| formula | space group | system | experiment | theory | result |
|---|---|---|---|---|---|
| Ga2K2As2O7 | #166 | gap: G0W0 | - | the Bethe-Salpeter equation (on r2SCAN's bands) | lowest singlet exciton binding energy from the Bethe–Salpeter equation 1.489 eV; first bright exciton energy above S1 0.000 meV; splitting between the lowest singlet and the first non-dark singlet 0.000 meV; total oscillator strength density of the lowest-lying bright exciton 4.47 per nm³; oscillator strength of the first bright exciton along its strongest polarization direction 6.7 per nm³; singlet–triplet exchange splitting of the lowest exciton 958.1 meV |
| sodium hexafluoroantimonate | #225 | - | - | the Bethe-Salpeter equation (on r2SCAN's bands) | lowest singlet exciton binding energy from the Bethe–Salpeter equation 3.688 eV; first bright exciton energy above S1 919 meV; total oscillator strength density of the lowest-lying bright exciton 2.65 per nm³; singlet–triplet exchange splitting of the lowest exciton 389.5 meV |
| GaNbCl7 | Immm | - | - | the Bethe-Salpeter equation (on r2SCAN's bands) | lowest singlet exciton binding energy from the Bethe–Salpeter equation 1.919 eV; singlet–triplet exchange splitting of the lowest exciton 408.7 meV |
| KCl3·2H2O | #2 | gap: HSE06 | - | the Bethe-Salpeter equation (on r2SCAN's bands) | lowest singlet exciton binding energy from the Bethe–Salpeter equation 2.401 eV; first bright exciton energy above S1 1182 meV; total oscillator strength density of the lowest-lying bright exciton 0.15 per nm³; oscillator strength of the first bright exciton along its strongest polarization direction 0.5 per nm³; singlet–triplet exchange splitting of the lowest exciton 605.9 meV |
| L-Mg2NF | - | - | - | the Bethe-Salpeter equation (on r2SCAN's bands) | lowest singlet exciton binding energy from the Bethe–Salpeter equation 0.372 eV; first bright exciton energy above S1 0.000 meV; total oscillator strength density of the lowest-lying bright exciton 0.67 per nm³; oscillator strength of the first bright exciton along its strongest polarization direction 2.0 per nm³; singlet–triplet exchange splitting of the lowest exciton 51.5 meV |
| Li6NCl3 | #225 | - | - | the Bethe-Salpeter equation (on r2SCAN's bands) | lowest singlet exciton binding energy from the Bethe–Salpeter equation 0.647 eV; first bright exciton energy above S1 0.000 meV; total oscillator strength density of the lowest-lying bright exciton 2.01 per nm³ |
| HfCs2Se2S | #63 | - | - | the Bethe-Salpeter equation (on r2SCAN's bands) | lowest singlet exciton binding energy from the Bethe–Salpeter equation 0.567 eV; first bright exciton energy above S1 0.000 meV; splitting between the lowest singlet and the first non-dark singlet 0.000 meV; singlet–triplet exchange splitting of the lowest exciton 83.8 meV |
| cesium hydrosulfide | #87 | - | - | the Bethe-Salpeter equation (on r2SCAN's bands) | lowest singlet exciton binding energy from the Bethe–Salpeter equation 0.696 eV; first bright exciton energy above S1 139 meV; splitting between the lowest singlet and the first non-dark singlet 0.000 meV; total oscillator strength density of the lowest-lying bright exciton 0.53 per nm³; oscillator strength of the first bright exciton along its strongest polarization direction 0.8 per nm³ |
| Ba3KS3Cl | #160 | - | - | the Bethe-Salpeter equation (on r2SCAN's bands) | lowest singlet exciton binding energy from the Bethe–Salpeter equation 0.348 eV; singlet–triplet exchange splitting of the lowest exciton 10.9 meV |
| cubic arsenic trioxide | - | gap: G0W0 | - | the Bethe-Salpeter equation (on r2SCAN's bands) | lowest singlet exciton binding energy from the Bethe–Salpeter equation 1.412 eV; first bright exciton energy above S1 185 meV; splitting between the lowest singlet and the first non-dark singlet 185 meV; total oscillator strength density of the lowest-lying bright exciton 2.34 per nm³; oscillator strength of the first bright exciton along its strongest polarization direction 2.3 per nm³; singlet–triplet exchange splitting of the lowest exciton 543.6 meV |
| Mg2P2Se6 | #148 | - | - | the Bethe-Salpeter equation (on r2SCAN's bands) | lowest singlet exciton binding energy from the Bethe–Salpeter equation 0.370 eV; splitting between the lowest singlet and the first non-dark singlet 265 meV; singlet–triplet exchange splitting of the lowest exciton 180.6 meV |
| Na9H4F5 | Pmmn | - | - | the Bethe-Salpeter equation (on r2SCAN's bands) | lowest singlet exciton binding energy from the Bethe–Salpeter equation 0.944 eV; first bright exciton energy above S1 0.000 meV; splitting between the lowest singlet and the first non-dark singlet 0.000 meV; total oscillator strength density of the lowest-lying bright exciton 4.55 per nm³; oscillator strength of the first bright exciton along its strongest polarization direction 13.6 per nm³; singlet–triplet exchange splitting of the lowest exciton 447.6 meV |
| Tl2PoBr6 | #225 | - | - | the Bethe-Salpeter equation (on r2SCAN's bands) | lowest singlet exciton binding energy from the Bethe–Salpeter equation 0.303 eV; first bright exciton energy above S1 0.000 meV; total oscillator strength density of the lowest-lying bright exciton 0.93 per nm³; singlet–triplet exchange splitting of the lowest exciton 523.6 meV |
| SiPCl | #29 | - | - | the Bethe-Salpeter equation (on r2SCAN's bands) | lowest singlet exciton binding energy from the Bethe–Salpeter equation 0.517 eV; first bright exciton energy above S1 167 meV; total oscillator strength density of the lowest-lying bright exciton 2.45 per nm³; singlet–triplet exchange splitting of the lowest exciton 190.6 meV |
| PaCsF6 | #148 | gap: G0W0 | - | the Bethe-Salpeter equation (on r2SCAN's bands) | lowest singlet exciton binding energy from the Bethe–Salpeter equation 3.704 eV; first bright exciton energy above S1 1394 meV; total oscillator strength density of the lowest-lying bright exciton 0.23 per nm³; oscillator strength of the first bright exciton along its strongest polarization direction 0.7 per nm³; singlet–triplet exchange splitting of the lowest exciton 324.8 meV |
| rhombohedral copper scandium oxide | - | - | exciton binding 0.38 eV (the top of a reported range from 0.3 eV) | the Bethe-Salpeter equation (on r2SCAN's bands) | lowest singlet exciton binding energy from the Bethe–Salpeter equation 0.280 eV; first bright exciton energy above S1 0.000 meV; total oscillator strength density of the lowest-lying bright exciton 3.68 per nm³ |
| HgKr3 | #194 | - | - | the Bethe-Salpeter equation (on r2SCAN's bands) | lowest singlet exciton binding energy from the Bethe–Salpeter equation 1.655 eV; first bright exciton energy above S1 0.000 meV; singlet–triplet exchange splitting of the lowest exciton 1480.4 meV |
| Na2HfSe3 | C2/m | gap: G0W0 | - | the Bethe-Salpeter equation (on r2SCAN's bands) | lowest singlet exciton binding energy from the Bethe–Salpeter equation 0.183 eV; splitting between the lowest singlet exciton and the first bright exciton 135 meV; splitting between the lowest singlet and the first non-dark singlet 135 meV |
| Nb3SBr7 | P3m1 | - | - | the Bethe-Salpeter equation (on r2SCAN's bands) | lowest singlet exciton binding energy from the Bethe–Salpeter equation 0.595 eV; splitting between the lowest singlet and the first non-dark singlet 0.000 meV; singlet–triplet exchange splitting of the lowest exciton 402.0 meV |
| alpha-uranium trioxide | #164 | - | - | the Bethe-Salpeter equation (on r2SCAN's bands) | lowest singlet exciton binding energy from the Bethe–Salpeter equation 0.281 eV; first bright exciton energy above S1 19 meV; total oscillator strength density of the lowest-lying bright exciton 3.24 per nm³; oscillator strength of the first bright exciton along its strongest polarization direction 4.9 per nm³; singlet–triplet exchange splitting of the lowest exciton 21.7 meV |
| ZnSiP2S8 | #111 | - | - | the Bethe-Salpeter equation (on r2SCAN's bands) | lowest singlet exciton binding energy from the Bethe–Salpeter equation 0.584 eV; singlet–triplet exchange splitting of the lowest exciton 182.3 meV |
| GeNH3Br2 | #8 | - | - | the Bethe-Salpeter equation (on r2SCAN's bands) | lowest singlet exciton binding energy from the Bethe–Salpeter equation 0.812 eV; first bright exciton energy above S1 0.000 meV; total oscillator strength density of the lowest-lying bright exciton 2.85 per nm³; singlet–triplet exchange splitting of the lowest exciton 709.5 meV |
| GeBrF | #14 | gap: HSE06 | - | the Bethe-Salpeter equation (on r2SCAN's bands) | lowest singlet exciton binding energy from the Bethe–Salpeter equation 0.428 eV; first bright exciton energy above S1 0.000 meV; total oscillator strength density of the lowest-lying bright exciton 3.31 per nm³; oscillator strength of the first bright exciton along its strongest polarization direction 9.9 per nm³; singlet–triplet exchange splitting of the lowest exciton 706.1 meV |
| CsAsSe2 | #8 | - | - | the Bethe-Salpeter equation (on r2SCAN's bands) | lowest singlet exciton binding energy from the Bethe–Salpeter equation 1.311 eV; first bright exciton energy above S1 623 meV; total oscillator strength density of the lowest-lying bright exciton 0.45 per nm³; oscillator strength of the first bright exciton along its strongest polarization direction 1.4 per nm³; singlet–triplet exchange splitting of the lowest exciton 477.1 meV |